Relaxed structures from a DFT study of Hf on Pb's site in PbSe (Fm-3m)

They can include metastable forms and reference structures, such as a clean host or a free molecule. Learned potentials proposed many of the starting structures, and made any amorphous part.

A periodic cell (HfPb26Se27, charge +2), relaxed in r2SCAN+rVV10:
54
Lattice="9.2109 0 -9.2109 0 9.2109 -9.2109 9.2109 9.2109 0" pbc="T T T"
Se 9.2 9.206 -15.698
Se 12.287 12.268 -15.356
Pb 15.349 12.296 -15.353
Se 15.377 15.361 -15.385
Pb 12.31 15.334 -15.332
Pb 9.209 3.079 -12.284
Se 9.197 6.146 -12.269
Pb 3.097 9.211 -12.304
Se 6.138 9.206 -12.29
Pb 9.213 9.213 -12.304
Se 12.26 9.209 -12.268
Se 9.2 12.269 -12.268
Pb 12.287 12.295 -12.289
Se 15.352 12.261 -12.291
Pb 9.214 15.344 -12.281
Pb 15.34 15.324 -12.303
Se 12.255 15.361 -12.265
Se 9.212 2.678 -9.219
Pb 6.144 3.078 -9.221
Pb 12.279 3.077 -9.211
Pb 3.079 6.135 -9.207
Se 6.158 6.144 -9.233
Se 12.259 6.148 -9.206
Pb 9.217 6.186 -9.208
Se 2.734 9.206 -9.229
Pb 6.12 9.214 -9.215
Se 9.212 9.22 -9.216
Pb 12.306 9.214 -9.213
Se 15.69 9.211 -9.205
Se 6.161 12.27 -9.229
Pb 9.21 12.28 -9.213
Se 12.265 12.275 -9.201
Pb 6.147 15.346 -9.215
Se 9.212 15.731 -9.219
Se 6.169 3.058 -6.172
Pb 9.219 3.076 -6.151
Se 9.223 6.149 -6.17
Se 6.165 9.21 -6.168
Se 9.227 12.273 -6.164
Pb 6.12 0 -6.12
Pb 3.093 3.101 -6.122
Pb 0.01 6.135 -6.136
Pb 6.143 6.127 -6.138
Se 3.072 6.158 -6.146
Pb 3.095 9.213 -6.122
Pb 9.216 9.213 -6.12
Se 12.285 9.215 -6.144
Se 3.047 3.058 -3.052
Pb 6.125 3.09 -3.095
Pb 3.082 6.127 -3.073
Se 6.138 6.152 -3.083
Pb 6.121 9.211 -3.095
Se 9.225 9.21 -2.742
Hf 9.213 9.203 -0.01

A periodic cell (HfPb63Se64, charge +2), relaxed in r2SCAN+rVV10:
128
Lattice="-12.2813 0 12.2813 0 12.2813 12.2813 -12.2813 12.2813 0" pbc="T T T"
Hf 0.001 0.003 0.002
Pb -9.207 9.212 0.003
Se -12.28 12.284 2.722
Pb -3.068 0.002 3.07
Pb -6.136 3.082 3.081
Se -3.065 3.068 3.067
Pb -9.199 6.146 3.083
Se -6.139 6.142 3.067
Pb -3.078 6.141 3.081
Pb -12.279 9.213 3.074
Se -9.213 9.216 3.069
Pb -6.139 9.204 3.081
Pb -9.209 12.283 3.073
Pb -6.14 0.002 6.142
Pb -9.201 3.082 6.145
Se -6.14 3.068 6.141
Pb -3.079 3.082 6.138
Pb -12.28 6.143 6.143
Se -9.214 6.142 6.143
Pb -6.14 6.142 6.142
Se -3.066 6.142 6.141
Pb 0.001 6.143 6.142
Se -12.28 9.224 6.125
Pb -9.201 9.204 6.143
Se -6.14 9.216 6.142
Pb -3.077 9.204 6.144
Se -15.34 12.283 6.124
Se -9.222 12.283 6.124
Pb -6.14 12.283 6.142
Se -12.281 15.343 6.124
Pb -12.28 12.283 6.212
Pb -9.211 0.002 9.213
Pb -12.281 3.074 9.212
Se -9.215 3.068 9.216
Pb -6.144 3.082 9.202
Se -12.281 6.125 9.225
Pb -9.202 6.141 9.205
Se -6.14 6.142 9.216
Pb -3.08 6.146 9.202
Se -15.346 9.217 9.217
Pb -12.281 9.19 9.189
Se -9.214 9.217 9.218
Pb -6.138 9.204 9.205
Se -3.065 9.217 9.216
Pb 0.001 9.212 9.212
Se -18.439 12.283 9.223
Pb -15.379 12.284 9.184
Se -12.281 12.284 9.189
Pb -9.187 12.284 9.19
Se -6.122 12.283 9.225
Pb -3.07 12.283 9.212
Se -15.347 15.349 9.216
Se -9.215 15.349 9.217
Pb -12.282 15.38 9.187
Se -12.281 18.441 9.225
Se -12.281 2.722 12.283
Pb -15.351 3.074 12.282
Pb -9.21 3.074 12.283
Pb -18.421 6.143 12.283
Se -15.338 6.125 12.282
Se -9.222 6.125 12.283
Pb -6.14 6.143 12.283
Pb -12.28 6.213 12.283
Se -18.438 9.224 12.283
Pb -15.375 9.19 12.282
Se -12.28 9.188 12.283
Pb -9.183 9.189 12.285
Se -6.122 9.224 12.283
Pb -3.07 9.213 12.283
Se -21.841 12.283 12.282
Pb -18.351 12.283 12.283
Se -15.374 12.284 12.282
Pb -12.28 12.287 12.283
Se -9.187 12.284 12.283
Pb -6.209 12.283 12.282
Se -2.72 12.283 12.283
Se -18.439 15.342 12.282
Se -6.122 15.343 12.282
Pb -15.377 15.379 12.281
Se -12.28 15.382 12.282
Pb -9.185 15.379 12.284
Se -15.338 18.442 12.282
Pb -12.28 18.359 12.283
Se -9.222 18.442 12.283
Se -12.279 21.844 12.283
Se -12.28 6.125 15.341
Se -15.345 9.217 15.348
Se -9.213 9.217 15.35
Se -18.439 12.283 15.341
Se -6.122 12.283 15.342
Se -21.495 15.35 15.349
Se -15.346 15.349 15.348
Se -9.214 15.349 15.349
Se -18.421 18.423 15.349
Se -12.28 18.442 15.341
Se -15.346 21.498 15.349
Pb -12.28 3.073 15.353
Pb -12.278 9.189 15.38
Pb -15.374 12.284 15.376
Se -12.28 12.284 15.376
Pb -9.181 12.283 15.382
Pb -18.422 15.362 15.362
Pb -12.279 15.379 15.378
Pb -21.48 18.421 15.364
Pb -15.359 18.425 15.362
Pb -18.417 21.484 15.363
Se -12.28 9.224 18.441
Se -15.338 12.283 18.441
Pb -12.281 12.284 18.354
Se -9.221 12.283 18.441
Se -18.421 15.349 18.423
Se -12.28 15.342 18.441
Pb -21.482 15.362 18.422
Pb -15.36 15.362 18.424
Se -21.495 18.423 18.424
Pb -18.421 18.422 18.423
Se -15.347 18.423 18.423
Pb -21.482 21.484 18.428
Se -18.421 21.497 18.423
Pb -15.359 21.484 18.421
Se -15.347 15.35 21.497
Pb -18.42 15.362 21.484
Pb -21.482 18.425 21.485
Se -18.421 18.423 21.497
Pb -15.361 18.422 21.483
Se -21.495 21.498 21.498
Pb -18.423 21.484 21.486
Se -12.28 12.283 21.843

A periodic cell (HfPb26Se27, charge +2), relaxed in HSE06 with forces of up to 0.11 eV/Å left:
54
Lattice="9.2109 0 -9.2109 0 9.2109 -9.2109 9.2109 9.2109 0" pbc="T T T"
Se 9.21 9.206 -15.68
Se 12.286 12.273 -15.354
Pb 15.35 12.294 -15.352
Se 15.37 15.359 -15.382
Pb 12.304 15.337 -15.335
Pb 9.214 3.082 -12.284
Se 9.196 6.151 -12.273
Se 6.144 9.207 -12.287
Pb 9.21 9.214 -12.287
Se 12.256 9.21 -12.261
Se 9.2 12.264 -12.267
Pb 12.287 12.297 -12.289
Se 15.35 12.264 -12.289
Pb 9.218 15.342 -12.284
Pb 15.34 15.332 -12.299
Se 12.259 15.359 -12.27
Se 9.211 2.702 -9.219
Pb 6.144 3.081 -9.214
Pb 12.279 3.082 -9.213
Pb 3.083 6.13 -9.211
Se 6.158 6.15 -9.233
Pb 9.219 6.197 -9.208
Se 12.261 6.155 -9.206
Se 2.746 9.207 -9.225
Pb 6.138 9.214 -9.217
Se 9.213 9.216 -9.217
Pb 12.29 9.216 -9.207
Se 15.674 9.208 -9.214
Se 6.162 12.266 -9.231
Pb 9.214 12.255 -9.214
Se 12.266 12.268 -9.205
Pb 6.144 15.344 -9.213
Se 9.211 15.711 -9.218
Se 6.164 3.06 -6.166
Pb 9.214 3.079 -6.15
Se 9.224 6.155 -6.17
Se 6.167 9.209 -6.173
Se 12.282 9.211 -6.15
Se 9.227 12.269 -6.165
Pb 6.12 0.003 -6.119
Pb 3.092 3.091 -6.127
Pb 0.008 6.133 -6.135
Pb 6.145 6.126 -6.136
Se 3.073 6.155 -6.147
Pb 3.1 9.215 -6.117
Pb 9.218 9.214 -6.14
Pb 3.1 0 -3.1
Se 3.053 3.059 -3.054
Pb 6.128 3.087 -3.093
Pb 3.083 6.126 -3.073
Se 6.137 6.147 -3.081
Pb 6.116 9.208 -3.099
Se 9.217 9.209 -2.755
Hf 9.21 9.211 -0.006

A periodic cell (HfPb26Se27, charge +1, net moment 1 μB), relaxed in HSE06:
54
Lattice="9.2109 0 -9.2109 0 9.2109 -9.2109 9.2109 9.2109 0" pbc="T T T"
Se 9.218 9.217 -15.681
Se 12.29 12.273 -15.351
Pb 15.356 12.295 -15.355
Se 15.371 15.357 -15.381
Pb 12.311 15.337 -15.33
Pb 9.21 3.079 -12.283
Se 9.191 6.146 -12.274
Se 6.14 9.204 -12.289
Pb 9.208 9.211 -12.288
Se 12.255 9.21 -12.263
Se 9.196 12.263 -12.271
Pb 12.284 12.296 -12.284
Se 15.347 12.263 -12.294
Pb 9.217 15.338 -12.284
Pb 15.338 15.332 -12.303
Se 12.258 15.357 -12.27
Se 9.213 2.7 -9.215
Pb 6.146 3.078 -9.22
Pb 12.284 3.087 -9.214
Pb 3.078 6.134 -9.206
Se 6.155 6.146 -9.236
Pb 9.219 6.192 -9.208
Se 12.264 6.157 -9.203
Se 2.745 9.217 -9.213
Pb 6.137 9.211 -9.221
Se 9.212 9.215 -9.217
Pb 12.29 9.217 -9.207
Se 15.675 9.201 -9.225
Se 6.158 12.264 -9.232
Pb 9.214 12.26 -9.213
Se 12.268 12.274 -9.198
Pb 6.144 15.338 -9.213
Se 9.207 15.713 -9.222
Se 6.165 3.062 -6.167
Se 9.226 6.156 -6.166
Se 6.167 9.21 -6.172
Se 9.231 12.273 -6.161
Pb 6.128 -0.001 -6.128
Pb 3.095 3.091 -6.123
Pb 9.217 3.084 -6.146
Pb 0.013 6.135 -6.139
Pb 6.149 6.128 -6.143
Se 3.077 6.155 -6.143
Pb 3.108 9.211 -6.11
Pb 9.221 9.215 -6.14
Se 12.284 9.216 -6.147
Pb 3.091 0.001 -3.09
Se 3.051 3.062 -3.055
Pb 6.122 3.087 -3.096
Pb 3.076 6.127 -3.07
Se 6.133 6.146 -3.085
Pb 6.109 9.211 -3.108
Se 9.206 9.201 -2.755
Hf 9.21 9.209 -0.007

A periodic cell (HfPb26Se27, charge +2), relaxed in DD-RSH-CAM with forces of up to 0.14 eV/Å left:
54
Lattice="9.2109 0 -9.2109 0 9.2109 -9.2109 9.2109 9.2109 0" pbc="T T T"
Se 9.208 9.206 -15.675
Se 12.286 12.273 -15.354
Pb 15.351 12.294 -15.353
Se 15.371 15.36 -15.383
Pb 12.304 15.338 -15.335
Pb 9.213 3.08 -12.283
Se 9.196 6.149 -12.273
Se 6.142 9.207 -12.288
Pb 9.211 9.214 -12.295
Se 12.256 9.21 -12.261
Se 9.2 12.266 -12.267
Pb 12.286 12.296 -12.288
Se 15.349 12.264 -12.29
Pb 9.217 15.343 -12.284
Pb 15.339 15.332 -12.299
Se 12.258 15.359 -12.269
Se 9.211 2.707 -9.219
Pb 6.145 3.08 -9.215
Pb 12.278 3.081 -9.212
Pb 3.081 6.131 -9.211
Se 6.158 6.148 -9.233
Pb 9.218 6.188 -9.208
Se 12.262 6.154 -9.205
Se 2.751 9.207 -9.227
Pb 6.13 9.214 -9.217
Se 9.213 9.216 -9.217
Pb 12.298 9.216 -9.208
Se 15.669 9.209 -9.212
Se 6.162 12.267 -9.231
Pb 9.214 12.264 -9.214
Se 12.266 12.27 -9.205
Pb 6.145 15.345 -9.214
Se 9.211 15.706 -9.218
Se 6.165 3.06 -6.167
Pb 9.215 3.078 -6.151
Se 9.224 6.153 -6.169
Se 6.166 9.209 -6.172
Se 9.228 12.27 -6.164
Pb 6.122 0.003 -6.121
Pb 3.092 3.091 -6.127
Pb 0.009 6.134 -6.136
Pb 6.146 6.127 -6.137
Se 3.073 6.155 -6.146
Pb 3.099 9.215 -6.118
Pb 9.218 9.214 -6.132
Se 12.283 9.211 -6.148
Pb 3.098 0 -3.098
Se 3.052 3.059 -3.054
Pb 6.128 3.086 -3.093
Pb 3.081 6.127 -3.072
Se 6.137 6.147 -3.081
Pb 6.117 9.208 -3.099
Se 9.218 9.209 -2.76
Hf 9.21 9.211 -0.006

A periodic cell (HfPb26Se27, charge +1, net moment 1 μB), relaxed in DD-RSH-CAM with forces of up to 0.13 eV/Å left:
54
Lattice="9.2109 0 -9.2109 0 9.2109 -9.2109 9.2109 9.2109 0" pbc="T T T"
Se 9.217 9.217 -15.676
Se 12.291 12.273 -15.351
Pb 15.357 12.294 -15.356
Se 15.372 15.357 -15.382
Pb 12.311 15.338 -15.33
Pb 9.21 3.078 -12.282
Se 9.191 6.145 -12.274
Se 6.138 9.204 -12.291
Pb 9.209 9.211 -12.296
Se 12.256 9.21 -12.263
Se 9.195 12.264 -12.272
Pb 12.284 12.295 -12.283
Se 15.347 12.264 -12.294
Pb 9.216 15.34 -12.283
Pb 15.337 15.333 -12.303
Se 12.257 15.357 -12.269
Se 9.213 2.706 -9.215
Pb 6.147 3.076 -9.221
Pb 12.283 3.086 -9.213
Pb 3.076 6.136 -9.206
Se 6.155 6.144 -9.237
Pb 9.219 6.183 -9.208
Se 12.264 6.156 -9.202
Se 2.75 9.217 -9.214
Pb 6.128 9.211 -9.221
Se 9.212 9.216 -9.217
Pb 12.298 9.217 -9.207
Se 15.67 9.201 -9.223
Se 6.157 12.265 -9.233
Pb 9.214 12.269 -9.213
Se 12.269 12.275 -9.197
Pb 6.145 15.339 -9.214
Se 9.208 15.708 -9.222
Se 6.166 3.062 -6.168
Se 9.227 6.155 -6.166
Se 6.167 9.21 -6.171
Se 9.232 12.274 -6.161
Pb 6.13 -0.001 -6.13
Pb 3.096 3.09 -6.123
Pb 9.218 3.083 -6.147
Pb 0.014 6.137 -6.14
Pb 6.149 6.128 -6.144
Se 3.077 6.156 -6.142
Pb 3.107 9.211 -6.111
Pb 9.221 9.215 -6.132
Se 12.285 9.216 -6.145
Pb 3.089 0.001 -3.088
Se 3.05 3.062 -3.054
Pb 6.122 3.085 -3.096
Pb 3.075 6.128 -3.069
Se 6.133 6.146 -3.086
Pb 6.11 9.211 -3.107
Se 9.207 9.201 -2.76
Hf 9.21 9.209 -0.007
